Simulation summary

rev-vdW-DF2 gives BaSrLaRuO6 (No. 146) (uniaxially strained by +3% along [11-20]) (remark: not the ground state) a calculated electronic band gap of 0.17 eV. optB86b-vdW predicts that Mn2OsSi (Pmmm) (remark: doubtful) has a calculated electronic band gap of 0.00 eV. HISS gives NaLiSrSiO4 (I-4) a calculated electronic band gap of 7.47 eV. r2SCAN gives Sc2AlN3 (No. 63) a calculated electronic band gap of 0.83 eV. evGW0@r²SCAN predicts that NaLiAg2HfS4 (P-42m) (+2% biaxial strain in the (001) plane) has a calculated electronic band gap of 3.13 eV. AM05 predicts that Ti3RuCd2 (No. 123) has a calculated electronic band gap of 0.00 eV. HSE06 predicts that NiWO4 (P2/c) (+2% biaxial strain in the (001) plane) (remark: not the ground state) has a calculated electronic band gap of 3.73 eV. As measured, unstrained NiWO4 (wolframite, P2/c) has a band gap of 2.97 eV. SCAN0 predicts that 2H-InAs (uniaxially strained by +0.8% along [0001]) has a calculated electronic band gap of 1.26 eV. Experimentally, InAs (wurtzite, P63mc) has a band gap of 0.44 eV (nanostructure, 300 K, polarized photocurrent spectroscopy).